Simulation summary

trigonal In4TeSe2S (No. 156); MACE-MPA-0+D3(BJ) (machine-learned potential); bulk modulus 26 GPa
Si2GeSn (P3m1); DFT-PBEsol; atomic volume 24 Å³ per atom
tetragonal TaCo2Al (No. 123), (110) surface, 9.8 Å thick layer; DFT-PBE; electron work function 4.2 eV
MnFe6 (C2/m), (001) surface, 21.6 Å film; DFT-PBEsol (remark: doubtful); mean nearest-neighbor separation 2.381 Å; extent of the slab's atomic coordinates along the surface normal 20.39 Å; closest atom–atom distance 2.309 Å
trigonal Na2PdC2 (No. 164), Mg_Na, -1.2% biaxial strain in the (0001) plane (indexed on the ordered cell), 1 in 12; DFT-PBEsol; unit-cell parameter a 4.405 Å; c lattice constant 5.210 Å; avg. dopant–NN distance (3 neighbors) 2.360 Å; ΔV/V (per-atom volumes) -0.281 %
tetragonal ScInAlN3 (No. 107); PET-MAD-S 1.6 (machine-learned potential); atomic volume 11 Å³ per atom
3R-TaS2 (R3m), sheet, 4 layers; DFT-PBE; theoretical VBM–CBM gap 0.0 eV
cubic Ca6SiGeN2 (No. 225); PET-OMat-S (machine-learned potential); isotropic aggregate V_S 3.742 km/s; θ_D from the mean sound velocity 437.5 K
InCl, (001) film, about 9 Å thick; DFT-PBE; theoretical E_g (direct) 2.031 eV
Al2AsSb (R3m), (11-20) surface, 6.3 Å film; DFT-PBEsol; surface energy σ 0.7 J/m2
KLuS2 (C2/m), Bi substituting for S, under -1.5% of biaxial strain in the (10-10) plane, 1 in 18; r2SCAN0; theoretical energy gap between occupied and unoccupied states 1.625 eV; net spin magnetisation per cell 1 μ_B; highest spin magnetic moment among all atomic sites 0.331 μ_B
BP (boron monophosphide), thin (110)-oriented layer, t ≈ 11 Å, outermost P atoms replaced with Sb; DFT-PBE; mean nearest-neighbor separation 1.964 Å; separation of the outermost nuclei along the surface normal 10.81 Å; distance from a substituted site to the nearest host atom in the film 2.171 Å
tetragonal ZnAl2Se4 (zinc aluminum selenide) (No. 82); DFT (r2SCAN); unit-cell parameter a 5.572 Å; c lattice constant 10.90 Å [lab value: a = 5.503, c = 10.9 Å (diffraction)]
MoVS4 (P-6m2), neutral S vacancy (next to 3 Mo), 24-atom cell, from the pure elements; SevenNet-l3i5 (machine-learned potential) (remark: doubtful: it includes the strain energy of another functional's geometry); defect formation energy 2.4 eV
Ta2NbAl9 (C2/m); DFT-PBE; near-Fermi-level density of states (DOS, window half-width ≈ 0.4 eV) 0.163 states/eV per atom
α-gallium(III) fluoride; DFT-PBEsol (remark: doubtful: it includes the strain energy of another functional's geometry); formation enthalpy -2.7 eV per atom [lab value: formation enthalpy -3.0442 eV/atom (298 K)]
Fe2AsI, Te_As in a sheet, 25% Te doping; DFT-PBE (remark: doubtful); electron work function 5.1 eV
Ag (metallic silver), (111) surface, 21.1 Å thick layer; PBE+D3; near-Fermi-level density of states (DOS, window half-width ≈ 0.2 eV) 0.281 states/eV per atom
GeBiSbSe4 (R3m), sheet, 1 layer; rev-vdW-DF2; formation enthalpy -0.2 eV per atom
tetragonal ScZrCu2 (No. 123), (110) surface, 6.8 Å thick layer; DFT-PBE; electron work function 3.6 eV
monoclinic ZrTiO4 (zirconium titanate) (No. 12), (100) surface, 18.2 Å thick layer; DFT-PBE; ionization potential (IP) 7.1 eV
TiTaRu4Al2 (R-3m); PET-OMAD-S (machine-learned potential) (remark: without LO-TO splitting); highest-frequency Γ mode without LO–TO splitting 318 cm^-1
half-Heusler MgNiBi (F-43m), (110) surface, 6.7 Å film; DFT-PBE; surface energy σ 0.8 J/m2
monoclinic YNbO4 (yttrium orthoniobate) (No. 13); SCAN (remark: doubtful: it includes the strain energy of another functional's geometry); formation enthalpy -3.4 eV per atom
trigonal TiSSe (No. 156); PBE+D3(BJ); unit-cell parameter a 3.415 Å; c lattice constant 5.738 Å; crystallographic density D_x 4.553 g/cm³; mean nearest-neighbor separation 2.449 Å; average spacing between adjacent layers 5.738 Å
Hf2Nb4B3C2 (C2); DFT-PBE; formation enthalpy -0.6 eV per atom
hexagonal germanium(IV) oxide, (0001) surface, 9.6 Å thick layer; PBE0@PBE; theoretical VBM–CBM gap 6.1 eV [lab value: bulk GeO2 (hexagonal, quartz type, P3121): band gap 6.6 eV]
monoclinic Bi2S2Se (No. 10); RPBE+D3; directionally averaged hole effective mass (harmonic mean) 0.367 m_e
GeBi2Te4 (R-3m), sheet, 2 layers; r2SCAN+rVV10; electron affinity 4.1 eV
orthorhombic Ge3Si2C (No. 44); PBE+D3; near-Fermi-level density of states (DOS, window half-width ≈ 0.2 eV) 0.070 states/eV per atom
GaAl2PAs2 (P3m1), neutral Ga vacancy, 24-atom cell, from the pure elements; DFT (r2SCAN) (remark: doubtful: it includes the strain energy of another functional's geometry); defect formation energy 4.0 eV
body-centered cubic strontium; DFT-PBEsol; atomic volume 51 Å³ per atom [lab value: Sr (Fm-3m): volume 56.32 Å³/atom (diffraction)]